Computed values

GAM predicts that Ti2NbIr [Ama2] has a DOS within ~0.2 eV of E_F of 1.041 states/eV per atom.
PET-MAD-S 1.6 (machine-learned potential) predicts that cristobalite-like germanium diselenide [#122] has a cell volume per atom of 28.1 Å³ per atom.
r2SCAN meta-GGA gives GaIn2As2Sb [#156] (+1.6% uniaxial strain along [0001], other dimensions held) a mean NN distance of 2.608 Å, a shortest Ga–X distance (X in the first shell) of 2.482 Å and a maximum first-shell Ga–neighbour separation r_max of 2.602 Å.
PET-OMat-S (machine-learned potential) predicts that Bi2SnZn [#122] (+1.5% uniaxial strain along [001], other dimensions held) (remark: without LO-TO splitting) has a maximum zone-center phonon frequency (no LO-TO splitting) of 155 1/cm.
DFT (PBEsol) predicts that ordered Sr0.75Ca0.25Se [#65] has a transverse acoustic velocity v_T in polycrystalline form of 2.597 km s⁻¹ and a θ_D from the mean sound velocity of 280.1 K.
PBEsol+DMFT predicts that Ir3CoTi2 [#166] has a maximum PM-phase persistent d-shell moment of 0.351 μB, a maximum instantaneous local moment of a d shell of 1.617 μB and a quasiparticle mass enhancement 1/Z of 1.242.
DFT (PBEsol) gives Ga3PAs2 [#36] (on the lattice of Al3PAs2) a calculated band gap E_g of 0.79 eV.
Experimentally, Ti2Pd (I4/mmm) has a volume of 16.00 Å³/atom (diffraction). DFT-LDA gives MoSi2-type Ti2Pd [I4/mmm] a cell volume per atom of 15.1 Å³ per atom.